DFT results

compound, space group, system, expt., method, result
TaW₃C₂, "P6₃/mmc, hexagonal", -, -, SevenNet-0 (machine-learned potential), wavenumber of the lowest-lying optical phonon at the Brillouin zone centre (negative if imaginary) -40.96 cm^-1
BaCaZrTiO₆, "F4̄3m, cubic", -, -, SevenNet-l3i5+D3(BJ) (machine-learned potential), wavenumber of the lowest-lying optical phonon at the Brillouin zone centre (negative if imaginary) -164.0 cm^-1
CdZrCSe, "P3m1, trigonal", uniaxially strained by +1% along [0001], -, PBE, wavenumber of the lowest-lying optical phonon at the Brillouin zone centre (negative if imaginary) 72.39 cm^-1
YInGa2O6, P-3m1, -, -, PBEsol, wavenumber of the lowest-lying optical phonon at the Brillouin zone centre (negative if imaginary) 90.73 cm^-1
W₂MoSi₆, "C222, orthorhombic", "biaxial ε∥ = +2%, (001) plane", -, PET-OMat-S (machine-learned potential), wavenumber of the lowest-lying optical phonon at the Brillouin zone centre (negative if imaginary) 138.6 cm^-1
hexagonal La₂O₂S, -, "biaxial ε∥ = +2.4%, (112̄0) plane", "unstrained La2O2S (P-3m1): electronic permittivity 4.67; unstrained La2O2S (hexagonal, P-3m1): refractive index 2.2 (single crystal)", PBEsol, "wavenumber of the lowest-lying optical phonon at the Brillouin zone centre (negative if imaginary) 97.93 cm^-1; orientationally averaged electronic relative permittivity εr,∞ 5.355; orientationally averaged refractive index in the long-wavelength limit 2.314"
RuNiSi₄, "P4/mmm, tetragonal", -, -, PBEsol, wavenumber of the lowest-lying optical phonon at the Brillouin zone centre (negative if imaginary) 131.6 cm^-1
wurtzite GaP, -, "biaxial ε∥ = +2%, (101̄0) plane", -, vdW-DF-cx, wavenumber of the lowest-lying optical phonon at the Brillouin zone centre (negative if imaginary) 73.22 cm^-1
Ti₂VCN₂, "Imm2, orthorhombic", -, -, PET-OMAD-S (machine-learned potential), wavenumber of the lowest-lying optical phonon at the Brillouin zone centre (negative if imaginary) 209.6 cm^-1
Fe₃Co₃Pt₂, "Pmmm, orthorhombic", -, -, MACE-MPA-0 (machine-learned potential), wavenumber of the lowest-lying optical phonon at the Brillouin zone centre (negative if imaginary) 92.33 cm^-1
KSnF₃, "Pm3̄m, cubic", -, -, SevenNet-l3i5 (machine-learned potential), wavenumber of the lowest-lying optical phonon at the Brillouin zone centre (negative if imaginary) -112.5 cm^-1
GeTiO₃, "R3̄, rhombohedral", -, -, MACE-MPA-0 (machine-learned potential), wavenumber of the lowest-lying optical phonon at the Brillouin zone centre (negative if imaginary) 79.06 cm^-1
HfW, Cmmm, -, -, LDA, wavenumber of the lowest-lying optical phonon at the Brillouin zone centre (negative if imaginary) 97.25 cm^-1
wurtzite AlAs, "P6₃mc, hexagonal", "(0001) in-plane biaxial strain of +3%, no out-of-plane cell relaxation", -, CHGNet 0.3.0 (machine-learned potential), wavenumber of the lowest-lying optical phonon at the Brillouin zone centre (negative if imaginary) 32.17 cm^-1
Be₂LaN₂Cl, "P6̄m2, hexagonal", -, -, PET-MAD-S 1.6+D3(BJ) (machine-learned potential), wavenumber of the lowest-lying optical phonon at the Brillouin zone centre (negative if imaginary) -84.24 cm^-1
HP3-SiS₂, -, "(001) in-plane biaxial strain of +1.6%, no out-of-plane cell relaxation", -, PET-OMAD-S (machine-learned potential), wavenumber of the lowest-lying optical phonon at the Brillouin zone centre (negative if imaginary) 108.0 cm^-1
tetragonal YOCl, -, "[001], [100] shear strain component = +1.12%", -, PBE, "wavenumber of the lowest-lying optical phonon at the Brillouin zone centre (negative if imaginary) 83.36 cm^-1; orientationally averaged electronic relative permittivity εr,∞ 4.257; orientationally averaged refractive index in the long-wavelength limit 2.063"
InAl₂P₃, "P3m1, trigonal", -, -, r²SCAN, "wavenumber of the lowest-lying optical phonon at the Brillouin zone centre (negative if imaginary) 68.83 cm^-1; orientationally averaged electronic relative permittivity εr,∞ 7.946"
Ta₃VO₁₀, "Amm2, orthorhombic", -, -, PET-OMAD-S (machine-learned potential), wavenumber of the lowest-lying optical phonon at the Brillouin zone centre (negative if imaginary) -108.6 cm^-1
B20 CoSi, "P2₁3, cubic", -, -, MACE-MPA-0+D3(BJ) (machine-learned potential), wavenumber of the lowest-lying optical phonon at the Brillouin zone centre (negative if imaginary) 197.5 cm^-1
RbVCl₃, "P6₃/mmc, hexagonal", "biaxial ε∥ = +2.25%, (0001) plane", -, r²SCAN, wavenumber of the lowest-lying optical phonon at the Brillouin zone centre (negative if imaginary) 21.95 cm^-1
CdF₂, "P4₂/mnm, tetragonal", -, "CdF2 (Fm-3m): refractive index 1.55 (at 589 nm); CdF2 (fluorite, Fm-3m): electronic permittivity 2.4 (80 K)", r²SCAN, "wavenumber of the lowest-lying optical phonon at the Brillouin zone centre (negative if imaginary) 15.56 cm^-1; orientationally averaged electronic relative permittivity εr,∞ 2.421; orientationally averaged refractive index in the long-wavelength limit 1.556; ne − no 0.040"
α-PtO₂, "P3̄m1, trigonal", "biaxial ε∥ = +3.6%, (0001) plane", -, PBE+D3(BJ), "wavenumber of the lowest-lying optical phonon at the Brillouin zone centre (negative if imaginary) 467.5 cm^-1; orientationally averaged electronic relative permittivity εr,∞ 10.28"
GeSi9, R3m, -, -, PBEsol, wavenumber of the lowest-lying optical phonon at the Brillouin zone centre (negative if imaginary) 67.22 cm^-1
Ni₄NbGe₃, "Pm, monoclinic", -, -, PET-OMat-S (machine-learned potential), wavenumber of the lowest-lying optical phonon at the Brillouin zone centre (negative if imaginary) 64.76 cm^-1
LiSrIn₃P₄, "P4̄3m, cubic", -, -, PBEsol, wavenumber of the lowest-lying optical phonon at the Brillouin zone centre (negative if imaginary) 57.45 cm^-1
PtNiCu₂, "C2/m, monoclinic", 1.5 GPa, -, EAM (force field), wavenumber of the lowest-lying optical phonon at the Brillouin zone centre (negative if imaginary) 99.35 cm^-1
Cu₂O, "Pn3̄m, cubic", "biaxial ε∥ = +2.4%, (001) plane", -, AM05, wavenumber of the lowest-lying optical phonon at the Brillouin zone centre (negative if imaginary) 69.93 cm^-1
CrS₂, "P3̄m1, trigonal", -, -, optB88-vdW, wavenumber of the lowest-lying optical phonon at the Brillouin zone centre (negative if imaginary) 185.7 cm^-1
spinel MgGa₂O₄, "Fd3̄m, cubic", -, "refractive index 2 (spinel, single crystal, at 300 nm, ellipsometry)", PBEsol, "wavenumber of the lowest-lying optical phonon at the Brillouin zone centre (negative if imaginary) 132.5 cm^-1; orientationally averaged electronic relative permittivity εr,∞ 3.678; orientationally averaged refractive index in the long-wavelength limit 1.918; ne − no 0.000"
BAlAsBi, "P3m1, trigonal", in the BAlAsSb lattice, -, PET-OMat-S (machine-learned potential), wavenumber of the lowest-lying optical phonon at the Brillouin zone centre (negative if imaginary) 33.43 cm^-1
WMo, "Cmmm, orthorhombic", "biaxial ε∥ = +0.8%, (100) plane", -, LDA, wavenumber of the lowest-lying optical phonon at the Brillouin zone centre (negative if imaginary) 142.1 cm^-1